Computed values

At the PBE+U level, orthorhombic FeSr2F6 [Cmce] shows a total magnetic moment per atom of 0.44 μB/atom. At the r²SCAN+D4 level, 2H-silicon carbide (hexagonal wurtzite as starting point) (remark: doubtful: it includes the strain energy of another functional's geometry) shows a heat of formation of -0.38 eV per atom. In the lab, SiC (F-43m) shows a formation enthalpy of -73.1 kJ/mol (give or take 0.033, at 298 K). At the RPBE level, ZrTaC [R3m] (on the lattice of TiTaC) shows a N(E) within ~0.2 eV of E_F of 0.601 states/eV per atom and an average Fermi velocity of 4.200 10⁵ m/s. According to DFT-PBEsol, orthorhombic NiPdCoMn [Pmm2] (biaxial ε_∥ = +2.25%, (100) plane) has a cell volume per atom of 12.6 A^3/atom. At the DFT-PBE level, trigonal SnSi7C8 [P3m1] shows a directional harmonic mean hole mass ⟨1/m_h*⟩⁻¹ of 0.618 m₀. At the DFT-PBE level, rhombohedral AlGaIn5N7 [R3m] (biaxial ε_∥ = -1.2%, (0001) plane) shows a strain energy of 3.738 meV atom⁻¹ and a mean in-plane normal stress in the tension-positive convention of -3.434 GPa. According to GFN1-xTB (tight binding), orthorhombic germanium carbide (GeC) [Pmma] has a cell volume per atom of 13.0 A^3/atom. According to DFT-PBEsol, tetragonal InScN2 [P4/mmm] has a calculated band gap of 0.58 eV.